Ni3Sn-type La3Al (P63/mmc): theory against experiment

Lattice constant a: measured: 7.195 Å (hexagonal, CdMg3 type); 7.25 Å (polycrystal, X-ray diffraction) | calculated: r2SCAN 7.251 Å; PBE 7.228 Å
Lattice constant c: measured: 5.503 Å (hexagonal, CdMg3 type) | calculated: PBE 5.47 Å; r2SCAN 5.434 Å
Band gap: measured: 0 eV (a metal, no gap) | calculated: MS0 0.00 eV; WC 0.00 eV; r2SCAN+rVV10 0.00 eV; r2SCAN+SOC 0.00 eV; TM 0.00 eV; r2SCAN 0.00 eV; SCAN 0.00 eV; AM05 0.00 eV; LDA 0.00 eV; PBEsol 0.00 eV; PBE 0.00 eV; HSE06 0.00 eV
Density: measured: 5.971 g/cm³ (hexagonal, X-ray density) | calculated: PBE 5.954 g/cm³; r2SCAN 5.95 g/cm³; r2SCAN+rVV10 6.07 g/cm³